revPBE run on AlB3N4 [No. 215] finished: volume per atom = 7.1 Å^3/atom
MACE-MPA-0 (machine-learned potential) run on thortveitite (Sc2Si2O7) [C2/m] finished: volume per atom = 11.9 Å^3/atom; vs observed: volume 11.47 Å³/atom (diffraction)